tetragonal HfZr2TiO8 (I-4), neutral interstitial Cu, periodic cell with 24 atoms | GGA-PBEsol (remark: doubtful) | net magnetic moment of the simulation cell (spin only): 0.004 μB | largest on-site spin moment: 0.002 μB
orthorhombic TlInHf2O6 (Amm2) | MACE-MPA-0 (machine-learned potential) | Debye temperature from elastic constants: 229.1 K
rhombohedral Mg4GaBi (R-3m), Ag on the Mg site (10-fold site), 1 out of 16 | GGA-PBE (remark: doubtful: it includes the strain energy of another functional's geometry) | ΔE_sub: 0.06 eV
rhombohedral Mg2SiGeO6 (R3) | rigid-ion Morse (force field) | atomic volume: 9.6 Å^3/atom
tetragonal Ag2HgSiTe4 (I-42m) | r²SCAN | enthalpy of formation: -0.14 eV atom⁻¹
tetragonal Sn3GeO4 (I4mm), two-dimensional crystal, 2-layer-thick film | rev-vdW-DF2 | electron effective mass: 0.44 m_e
CoNi3Si8 (Pmmm), neutral Ni vacancy (site 1 of 2), 24-atom cell, from the pure elements | r²SCAN (remark: doubtful: it includes the strain energy of another functional's geometry) | energy of formation: 2.80 eV
trigonal HfTi2 (P-3m1), neutral vacancy on the Ti sublattice (next to 3 Hf and 9 Ti), 24-atom host supercell, Ti-rich regime | SevenNet-0 (machine-learned potential) | energy of formation: 1.92 eV
monoclinic Ge3STe2 (Cm), neutral S-on-Ge antisite defect (site 3 of 3), 24-atom cell, chemical potentials of the pure elements | PET-OMat-S (machine-learned potential) | energy of formation: 1.12 eV
tetragonal zinc telluride (ZnTe) (I-4m2), neutral vacancy on the Zn sublattice, (001) biaxial strain ε = -1%, 32-atom cell, Te-rich limit | GGA-PBE | energy of formation: 1.10 eV
trigonal HfZrN2 (P-3m1), Ti on the Hf site, 1 out of 8 | r²SCAN | average DOS within approximately ±0.4 eV of the Fermi level: 0.254 states/eV per atom
AlInO3 (P63/mmc), Ga substituting for Al, 1 in 8 | HSE | calculated max. energy gap near E_F: 3.916 eV | calculated energy gap between occupied and unoccupied states: 3.916 eV
tetragonal LiAlSi (P4/nmm), (001) slab, 13.2 Å thick film | RPBE+D3 | work function φ: 2.84 eV
orthorhombic osmium diboride, neutral vacancy on the Os sublattice, periodic cell with 24 atoms | WC | average DOS within approximately ±0.4 eV of the Fermi level: 0.242 states/eV per atom
orthorhombic Ti2GaAl (Cmmm), neutral vacancy on the Al sublattice, 32-atom cell, chemical potentials of the pure elements | r²SCAN (remark: doubtful: it includes the strain energy of another functional's geometry) | energy of formation: 2.76 eV
tetragonal MgRuSn4 (I4/mcm), neutral vacancy on the Mg sublattice, 24-atom cell, chemical potentials of the pure elements | GGA-PBEsol (remark: doubtful: it includes the strain energy of another functional's geometry) | energy of formation: 1.01 eV
hexagonal TiWBSe (P-6m2), neutral vacancy on the W sublattice, 32-atom cell, chemical potentials of the pure elements | GGA-PBEsol | energy of formation: 1.10 eV
delta-titanium(II) hydride (Fm-3m) | AM05 (remark: doubtful: it includes the strain energy of another functional's geometry) | enthalpy of formation: -0.60 eV atom⁻¹ [experiment: formation enthalpy = -144.4 kJ/mol (powder, experimental value quoted from a compilation)]
wurtzite CdSe (P63mc), (10-10) surface, 11.2 Å film | GGA-PBEsol | mean NN distance: 2.590 Å | extent of the slab's atomic coordinates along the surface normal: 9.239 Å | shortest interatomic distance: 2.526 Å
beta-trisilicon tetranitride (P63/m), (0001) slab, 7.3 Å thick film | CHGNet 0.3.0 (machine-learned potential) | γ_surf: 2.26 J/m^2 [experiment: Si3N4 (phase not stated): mean surface energy = 1.8 J/m² (powder, clean, not oxidised)]
orthorhombic GeSiO4 (C2221) | r²SCAN+D3(BJ)-ATM (remark: doubtful: it includes the strain energy of another functional's geometry) | enthalpy of formation: -2.38 eV atom⁻¹
monoclinic Zn2SiGeN4 (Pc) | GGA-PBE | electron effective mass: 0.26 m_e
tetragonal CsAgO (I4/mmm) | GGA-PBE (remark: doubtful: it includes the strain energy of another functional's geometry) | enthalpy of formation: -0.78 eV atom⁻¹
germanium (Ge) | GGA-PBEsol | atomic volume: 23.2 Å^3/atom [experiment: volume = 22.63 Å³/atom (diffraction)]